Crystal, Symmetry, System, Functional, Remark, Result, observed
Zn4S2SeTe, Pmm2, -, DFT (r2SCAN), -, a-axis lattice constant 4.000 Å; cell length b 7.995 Å; lattice parameter c 5.608 Å, -
Hf3Ta4NbC8, Cm, "P substituting for C (site 2 of 8), 1 in 24", DFT (r2SCAN), -, a-axis lattice constant 5.573 Å; cell length b 3.216 Å; lattice parameter c 21.14 Å; average distance from the dopant site to its 6 nearest neighbors 2.450 Å; per-atom volume change ΔV/V_0 1.817 %, -
Zr4Ru7Si6, Im-3m, -, DFT (r2SCAN), -, a-axis lattice constant 8.026 Å, -
L12 UIn3, -, -, DFT-PBEsol, -, a-axis lattice constant 4.558 Å, a = 4.606 Å (AuCu3 type)
Ti3Ge, I4/mmm, "Sn substituting for Ge, 1 in 9", DFT (r2SCAN), -, a-axis lattice constant 3.892 Å; lattice parameter c 8.591 Å; average distance from the dopant site to its 12 nearest neighbors 2.906 Å; per-atom volume change ΔV/V_0 1.313 %, -
BeZn3Se4, I-42m, -, DFT (r2SCAN), -, a-axis lattice constant 5.549 Å; lattice parameter c 11.05 Å, -
Ga4AlAsSb4, R3m, -, DFT (r2SCAN), -, a-axis lattice constant 4.283 Å; lattice parameter c 52.43 Å, -
NbRh, Pmma, -, DFT (r2SCAN), -, a-axis lattice constant 13.69 Å; cell length b 2.843 Å; lattice parameter c 4.822 Å; density 10.39 g/cm^3; mean NN distance 2.756 Å; shortest nearest-neighbor distance 2.752 Å, -
Y2ScNiCu2Al3, Amm2, "Cd incorporated on the Cu sublattice, substitution level 1/8", DFT (r2SCAN), -, a-axis lattice constant 4.000 Å; cell length b 11.94 Å; lattice parameter c 6.889 Å; average distance from the dopant site to its 9 nearest neighbors 2.924 Å; per-atom volume change ΔV/V_0 1.679 %, -
Mn2Ta2O7, C2/m, -, DFT (r2SCAN), not the ground state, a-axis lattice constant 6.614 Å; cell length b 8.950 Å; lattice parameter c 5.367 Å, -
chromium diboride, P6_3/mmc, -, DFT (r2SCAN), -, a-axis lattice constant 2.902 Å; lattice parameter c 12.73 Å, -
CuHgSI, Pna2_1, -, hybrid DFT (HSE06), -, a-axis lattice constant 7.230 Å; cell length b 8.487 Å; lattice parameter c 7.051 Å; density 6.495 g/cm^3; mean NN distance 2.420 Å; shortest nearest-neighbor distance 2.311 Å, "a = 7.183, b = 8.343, c = 6.989 Å (diffraction, on the paper's own axes); CuHgSI (orthorhombic, low-temperature): density = 6.71 g/cm³"
stannite Cu2ZnSiTe4, I-42m, -, DFT (r2SCAN), -, a-axis lattice constant 5.975 Å; lattice parameter c 11.91 Å, "a = 5.98, c = 11.78 Å (tetragonal)"
BaSrNiMoO6, F-43m, "Al incorporated on the Ni sublattice, substitution level 1/4", DFT-PBEsol, -, a-axis lattice constant 7.884 Å; average distance from the dopant site to its 6 nearest neighbors 1.952 Å; per-atom volume change ΔV/V_0 -0.603 %, -
Hg2Zn3S4Se, Cm, "P substituting for S (site 3 of 4), 1 in 20", DFT (r2SCAN), -, a-axis lattice constant 13.24 Å; cell length b 3.961 Å; lattice parameter c 9.812 Å; average distance from the dopant site to its 4 nearest neighbors 2.372 Å; per-atom volume change ΔV/V_0 -0.012 %, -
PuPt5, Cm, -, DFT-PBEsol, -, a-axis lattice constant 9.083 Å; cell length b 5.244 Å; lattice parameter c 5.253 Å, -